Mg2Zn3O5 (Immm, no. 71), at 4 GPa by MACE-MPA-0 (machine-learned potential) -> V/N 10.7 A^3/atom
HfZrO4 (P-4m2) by r2SCAN+SOC -> V/N 11.2 A^3/atom
ScVMo2 (P2/m), +3% biaxial strain in the (010) plane by r2SCAN meta-GGA -> V/N 16.5 A^3/atom
Al2B3N4P (Cm), at 1.5 GPa by DFT-LDA -> V/N 10.5 A^3/atom
hexagonal close-packed Ru, +1.5% biaxial strain in the (10-10) plane by PET-OMAD-S (machine-learned potential) -> V/N 13.6 A^3/atom [lab value: unstrained Ru (P63/mmc): volume 13.57 Å³/atom (diffraction)]
HfN (P63/mmc, no. 194), at 15 GPa by PET-OMAD-S (machine-learned potential) -> V/N 10.8 A^3/atom [lab value: HfN (Fm-3m) at ambient pressure: volume 11.53 Å³/atom (diffraction)]
HfNbO4 (P-4m2), at 1.5 GPa by DFT (PBE) -> V/N 10.9 A^3/atom
HfTa2Nb2N5 (I4mm), -0.8% biaxial strain in the (001) plane by DFT (PBEsol) -> V/N 10.6 A^3/atom
Mg4ZrSnO8 (P2/m, no. 10) by DFT (PBEsol) -> V/N 11.3 A^3/atom
Hg6SSe5 (Cm, no. 8) by r2SCAN meta-GGA -> V/N 29.1 A^3/atom
CdHg2Te3 (C2, no. 5) by r2SCAN meta-GGA -> V/N 32.9 A^3/atom
L12 Pd3Sn (Pm-3m) by PW91 -> V/N 16.5 A^3/atom [lab value: volume 15.71 Å³/atom (diffraction)]
NaLaGe2O6 (I-42m, no. 121) by WC -> V/N 10.9 A^3/atom
Mo5Si3 (P63/mcm), -1% uniaxial strain along [0001] by MACE-MPA-0 (machine-learned potential) -> V/N 14.4 A^3/atom [lab value: unstrained Mo5Si3 (I4/mcm): volume 14.17 Å³/atom (diffraction)]
NbMo3C2N2 (P3m1, no. 156), +2.4% biaxial strain in the (0001) plane by DFT (PBE) -> V/N 10.9 A^3/atom
InTe (Fm-3m, no. 225) by PBE+D3 -> V/N 30.6 A^3/atom [lab value: volume 29.22 Å³/atom (diffraction)]
Pb2Si4CGe5 (P3m1, no. 156) by PET-OMat-S (machine-learned potential) -> V/N 22.8 A^3/atom
Mg4HfSnO8 (C2/m, no. 12) by r2SCAN meta-GGA -> V/N 11.6 A^3/atom
HgTe (P63mc, no. 186) by PBE+D3 -> V/N 35.8 A^3/atom [lab value: HgTe (F-43m): volume 33.70 Å³/atom (diffraction)]
Al4Se3S (P3m1, no. 156) by r2SCAN+D3(BJ) -> V/N 24.1 A^3/atom
In4Al2B2Sb3As5 (P1) by r2SCAN meta-GGA -> V/N 25.1 A^3/atom
Fe2Co3Ni3 (P-4m2, no. 115), -3% biaxial strain in the (001) plane by DFT (PBE) -> V/N 10.8 A^3/atom
4H-Ge, +2% biaxial strain in the (0001) plane by DFT (PBEsol) -> V/N 23.7 A^3/atom [lab value: unstrained Ge (Fd-3m): volume 22.64 Å³/atom (298 K, diffraction)]
cubic perovskite RbZnF3 (Pm-3m, no. 221), +1.5% biaxial strain in the (111) plane by DFT (PBE) -> V/N 15.0 A^3/atom [lab value: unstrained RbZnF3 (P63/mmc): volume 14.50 Å³/atom (diffraction)]
YHF (F-43m, no. 216) by MACE-MPA-0 (machine-learned potential) -> V/N 13.7 A^3/atom
NaMgVF6 (P-31c, no. 163) by PBE+U -> V/N 12.2 A^3/atom
Na2HCl (R-3m, no. 166) by DFT (PBE) -> V/N 19.0 A^3/atom
PbMoO3 (Pm-3m, no. 221), at 20 GPa by PET-OMat-S (machine-learned potential) -> V/N 12.3 A^3/atom
W3MoO12 (P4/mmm, no. 123), -1.2% biaxial strain in the (110) plane by r2SCAN meta-GGA -> V/N 13.6 A^3/atom
rock-salt ScN (Fm-3m) by DFT (PBEsol) -> V/N 11.2 A^3/atom [lab value: volume 10.94 Å³/atom (diffraction)]
Cd2Zn3S3Se2 (R3m) by MACE-MPA-0+D3(BJ) (machine-learned potential) -> V/N 23.1 A^3/atom
NiAl3 (Cmmm) by MACE-MPA-0 (machine-learned potential) -> V/N 14.0 A^3/atom